DFT results

With HSE, we obtain for CrO3 in Ama2 (-0.75% uniaxial strain along [001]) (remark: doubtful: the step to a band edge, which was taken from another method's bands, may not hold here) a calculated bandgap of 3.23 eV. In the lab, unstrained CrO3 (Ama2) shows a band gap of 2.0 eV.
Calculations on Ag3Sb in P-6m2, No. 187 (-1% equibiaxial strain in (0001)) with LAK (remark: doubtful) yield an electronic density of states near the Fermi level (within about 0.2 eV) of 0.299 states/eV per atom and a mean Fermi speed of 10.85 10⁵ m/s.
With PET-MAD-S 1.6 (machine-learned potential), we obtain for PtRhAl4 in P4/mmm, No. 123 (+3% uniaxial strain parallel to [100]) a strain energy E_s of 10.57 meV atom⁻¹ and a σ_uniaxial (tensile > 0) of 6.533 GPa.
Calculations on Sc3TaO7 in C2221, No. 20 with GGA-PBE yield a calculated smallest valence-to-conduction band gap at the same k-point of 3.611 eV.
With PET-OMat-S (machine-learned potential), we obtain for InBi in Pm-3m, No. 221 an average volume per atom of 29.8 Å³/atom. Experimentally, InBi (P4/nmm) has a volume of 29.88 Å³/atom (diffraction).
With DFT-LDA, we obtain for Ag3CuNi2Sn2 in P-4m2 (-0.8% uniaxial strain along [100]) an electronic density of states near the Fermi level (within about 0.2 eV) of 0.462 states/eV per atom.
With MACE-MPA-0 (machine-learned potential), we obtain for GeBiSbTe4 in C2/m (-2.4% biaxial strain in the (001) plane) an average volume per atom of 30.7 Å³/atom.
With PET-OMat-S (machine-learned potential), we obtain for Al4Te3 in R-3m, No. 166 (remark: without LO-TO splitting) an ω_max(Γ) of 277 cm^-1.
Calculations on Pb4Sn2Se4TeS in Amm2, No. 38 with GGA-PBEsol yield a formation energy per atom of -0.45 eV per atom.
Calculations on pyrochlore Hg2Ta2O7 with HSEsol yield a calculated bandgap of 2.01 eV. Measurements on it find a band gap of 1.8 eV.
With GGA-PBE, we obtain for ScAl2BN4 in Pm, No. 6 (fixed GaAl2BN4 cell) an average nearest-neighbour interatomic distance of 1.728 Å and an avg. NN distance at the Sc site (4 neighbors) of 2.008 Å.
With r2SCAN+rVV10, we obtain for Sc2Ge2Te5 in P-3m1, No. 164 an average volume per atom of 28.5 Å³/atom.
With r²SCAN, we obtain for FeCo3 in Pm-3m, No. 221 an electronic density of states near the Fermi level (within about 0.2 eV) of 0.588 states/eV per atom, a mean Fermi speed of 4.745 10⁵ m/s, a spin polarisation near the Fermi level of -57.89 %, a polycrystalline shear modulus in the Voigt-Reuss-Hill approximation of 68.79 GPa, a Young's modulus E in the Hill approximation of 185.2 GPa and a C11 of 232.6 GPa.
With TPSS, we obtain for MgAg4Cd2Sn in R-3m, No. 166 (-1.5% uniaxial strain parallel to [0001]) an electronic density of states near the Fermi level (within about 0.2 eV) of 0.268 states/eV per atom.
Calculations on InGaP2 in P3m1, No. 156 (-1.2% equibiaxial strain in (0001)) with GGA-PBEsol yield a unit cell dimension a of 3.938 Å, a length of lattice vector c of 6.632 Å, a mass density of 4.596 g cm⁻³, an average nearest-neighbour interatomic distance of 2.394 Å, a shortest P–X distance (X in the first shell) of 2.352 Å and a distance from phosphorus to the furthest atom in its first coordination sphere of 2.540 Å.
Calculations on TiSi3O8 in Immm, No. 71 with MACE-MPA-0 (machine-learned potential) yield a formation energy per atom of -2.83 eV per atom.
With PBE0, we obtain for SiGe in Ama2, No. 40 (+0.8% uniaxial strain parallel to [100]) a calculated smallest valence-to-conduction band gap at the same k-point of 1.698 eV.
With DFT-LDA, we obtain for V4TaC5 in I4/mmm, No. 139 a formation energy per atom of -0.50 eV per atom.
With GGA-PBEsol, we obtain for Y2ScAlO6 in Fm-3m, No. 225 a CBM effective mass of 0.49 m0.
With GGA-PBE, we obtain for LiCo2O4 in P2/m (-0.75% uniaxial strain along [010]) a distance from oxygen to the furthest atom in its first coordination sphere of 2.132 Å and a mean transverse normal strain of 0.209 %.
Calculations on cubic SrHfO3 in Pm-3m with r²SCAN yield a CBM effective mass of 0.50 m0.
With GGA-PBEsol, we obtain for 2H-AlN (-2% equibiaxial strain in (0001)) a static ε_r of 8.3. Experiment gives unstrained AlN (P63mc) a static permittivity of 8.8 (298 K).
Calculations on Sn2GeSiO8 in Cmm2, No. 35 with rigid-ion Morse (force field) yield a compression modulus of 248 GPa.
Calculations on TaNbCo4 in F-43m, No. 216 (-1% uniaxial strain parallel to [001]) with GGA-PBE yield an average volume per atom of 12.6 Å³/atom.
Calculations on wurtzite GaP in P63mc (+1.5% biaxial strain in the (0001) plane) with r2SCAN+D3(BJ)-ATM yield a calculated bandgap of 1.50 eV. In experiments on GaP (P63mc), the band gap is 2.19 eV (nanostructure, film, 10 K, photoluminescence excitation).
Calculations on Hf4FeP in P4/mcc, No. 124 with GGA-PBE yield a unit cell dimension a of 6.304 Å and a length of lattice vector c of 5.484 Å.
Calculations on KNaGeF6 in F-43m, No. 216 (-0.5% equibiaxial strain in (001)) with HSE06@PBE yield a calculated bandgap of 8.05 eV.
Calculations on a two-dimensional structure of NbSeSI2 with PBE0@PBE yield a calculated smallest valence-to-conduction band gap at the same k-point of 3.001 eV.
Calculations on ZrMoCN in P3m1 (+4.5% shear strain between [0001] and [11-20]) with GGA-PBEsol yield an average nearest-neighbour interatomic distance of 2.179 Å, a shortest Zr–X distance (X in the first shell) of 2.257 Å and a distance from zirconium to the furthest atom in its first coordination sphere of 2.408 Å.
With GGA-PBE, we obtain for wurtzite InN in P63mc (-2.25% biaxial strain in the (0001) plane) an average volume per atom of 15.5 Å³/atom. As measured, unstrained InN (P63mc) has a volume of 15.39 Å³/atom (diffraction).
With GGA-PBE, we obtain for Li4InGe in P-6m2, No. 187 a unit cell dimension a of 4.617 Å, a length of lattice vector c of 5.612 Å, a mass density of 3.449 g cm⁻³ and an average nearest-neighbour interatomic distance of 2.649 Å.
Calculations on B4 MgS (initialized in the wurtzite phase) with r2SCAN+D3(BJ) yield a ΔE relative to P63mc of -6.78 meV atom⁻¹.